{"compound": "cubic Gd4PtPb", "space_group": "F-43m, cubic", "method": "PBE+U", "a-axis lattice constant [Å]": 14.06}
{"compound": "tetragonal ordered Ba0.5Ca0.5TiO3", "space_group": "P4/mmm, tetragonal", "system": "+0.8% uniaxial strain along [110]", "method": "r²SCAN", "a-axis lattice constant [Å]": 3.943, "cell length c [Å]": 7.832, "density ρ [g/cc]": 5.034, "average distance from each atom to its closest neighbor [Å]": 2.107, "d_min(Ba–first shell) [Å]": 2.775, "longest center-to-vertex distance in the Ba coordination polyhedron [Å]": 2.855}
{"compound": "monoclinic Pb3ZrTi2O9", "space_group": "Cm, monoclinic", "system": "-0.5% biaxial strain in the (001) plane", "method": "PBEsol", "a-axis lattice constant [Å]": 10.02, "unit-cell parameter b [Å]": 5.584, "cell length c [Å]": 6.989, "density ρ [g/cc]": 8.095, "average distance from each atom to its closest neighbor [Å]": 2.016, "d_min(Zr–first shell) [Å]": 1.969}
{"compound": "monoclinic Sb4FeAl7O18", "space_group": "P2, monoclinic", "method": "PBE+U", "a-axis lattice constant [Å]": 7.898, "unit-cell parameter b [Å]": 5.798, "cell length c [Å]": 8.091, "β angle of the conventional unit cell [degrees]": 90.20}
{"compound": "monoclinic ordered PdGe0.25Si0.75", "space_group": "Pm, monoclinic", "method": "r²SCAN", "a-axis lattice constant [Å]": 5.622, "unit-cell parameter b [Å]": 3.489, "cell length c [Å]": 6.173, "density ρ [g/cc]": 7.989, "average distance from each atom to its closest neighbor [Å]": 2.447, "β angle of the conventional unit cell [degrees]": 90.03}
{"compound": "B27 TiSi", "system": "-2.4% biaxial strain in the (100) plane", "method": "PBE", "a-axis lattice constant [Å]": 6.686, "unit-cell parameter b [Å]": 3.563, "cell length c [Å]": 4.890, "density ρ [g/cc]": 4.330, "average distance from each atom to its closest neighbor [Å]": 2.448, "d_min(Si–first shell) [Å]": 2.374, "measured": "TiSi (Pnma): a = 6.55, b = 3.64, c = 4.99 Å (published cell of synthetic TiSi, on the paper's own axes); unstrained TiSi (FeB type, Pnma): density = 4.34 g/cm³"}
{"compound": "InGa2AlO6", "space_group": "R3", "system": "-1.5% uniaxial strain along [0001]", "method": "PBEsol", "a-axis lattice constant [Å]": 5.082, "cell length c [Å]": 13.37, "density ρ [g/cc]": 6.284, "average distance from each atom to its closest neighbor [Å]": 1.929, "d_min(Ga–first shell) [Å]": 1.941, "longest center-to-vertex distance in the Ga coordination polyhedron [Å]": 2.087}
{"compound": "monoclinic LuScTa2Se8", "space_group": "Cm, monoclinic", "system": "-1.5% biaxial strain in the (010) plane", "method": "PBE", "a-axis lattice constant [Å]": 19.01, "unit-cell parameter b [Å]": 5.069, "cell length c [Å]": 6.750, "density ρ [g/cc]": 6.205, "average distance from each atom to its closest neighbor [Å]": 2.523, "d_min(Se–first shell) [Å]": 2.346}
{"compound": "monoclinic ZrPt3Si3Ge", "space_group": "Pm, monoclinic", "system": "at 8 GPa", "method": "PBEsol", "a-axis lattice constant [Å]": 5.553, "unit-cell parameter b [Å]": 3.802, "cell length c [Å]": 5.805, "density ρ [g/cc]": 11.52, "average distance from each atom to its closest neighbor [Å]": 2.463, "d_min(Ge–first shell) [Å]": 2.443}
{"compound": "cubic Nb6AlSb", "space_group": "Pm-3, cubic", "system": "+1.5% uniaxial strain along [111]", "method": "PBE", "a-axis lattice constant [Å]": 5.254, "density ρ [g/cc]": 8.089, "average distance from each atom to its closest neighbor [Å]": 2.667, "d_min(Sb–first shell) [Å]": 2.948, "longest center-to-vertex distance in the Sb coordination polyhedron [Å]": 2.949, "avg. transverse strain ε_T [%]": -0.547}
{"compound": "monoclinic LaYNb2O8", "space_group": "P2, monoclinic", "system": "-0.75% biaxial strain in the (100) plane", "method": "r²SCAN", "a-axis lattice constant [Å]": 5.228, "unit-cell parameter b [Å]": 5.534, "cell length c [Å]": 5.369, "density ρ [g/cc]": 5.821, "average distance from each atom to its closest neighbor [Å]": 1.981, "d_min(Nb–first shell) [Å]": 1.852}
{"compound": "hexagonal Y2MoN2O2", "space_group": "P-6m2, hexagonal", "method": "PBEsol", "a-axis lattice constant [Å]": 3.351, "cell length c [Å]": 9.603, "density ρ [g/cc]": 5.937, "average distance from each atom to its closest neighbor [Å]": 2.152}
{"compound": "cubic MnSe", "space_group": "Fm-3m, cubic", "system": "at 3 GPa", "method": "PBEsol", "a-axis lattice constant [Å]": 5.175, "density ρ [g/cc]": 6.418, "average distance from each atom to its closest neighbor [Å]": 2.587, "mean distance d_avg of the 6 nearest atoms from the Mn site [Å]": 2.587, "measured": "MnSe (NaCl type, Fm-3m) at ambient pressure: a = 5.46 Å; MnSe (α, NaCl type, Fm-3m) at ambient pressure: density = 5.47 g/cm³ (X-ray lattice constant)"}
{"compound": "trigonal SnSi2Ge3", "space_group": "P3m1, trigonal", "system": "+2% uniaxial strain along [0001]", "method": "PBEsol", "a-axis lattice constant [Å]": 4.039, "cell length c [Å]": 10.17, "density ρ [g/cc]": 4.540, "average distance from each atom to its closest neighbor [Å]": 2.456, "d_min(Sn–first shell) [Å]": 2.564, "longest center-to-vertex distance in the Sn coordination polyhedron [Å]": 2.672}
{"compound": "monoclinic ScAlO3", "space_group": "C2/m, monoclinic", "system": "-1.6% biaxial strain in the (001) plane", "method": "PBEsol", "a-axis lattice constant [Å]": 12.39, "unit-cell parameter b [Å]": 3.066, "cell length c [Å]": 5.898, "density ρ [g/cc]": 3.630, "average distance from each atom to its closest neighbor [Å]": 1.823, "d_min(Sc–first shell) [Å]": 2.027, "measured": "unstrained ScAlO3 (perovskite, Pnma): density = 4.28 g/cm³"}
{"compound": "trigonal MnNbAs2", "space_group": "P-3m1, trigonal", "method": "PBEsol", "a-axis lattice constant [Å]": 3.413, "cell length c [Å]": 6.267, "density ρ [g/cc]": 7.820, "average distance from each atom to its closest neighbor [Å]": 2.472, "d_min(Mn–first shell) [Å]": 2.424, "longest center-to-vertex distance in the Mn coordination polyhedron [Å]": 2.424}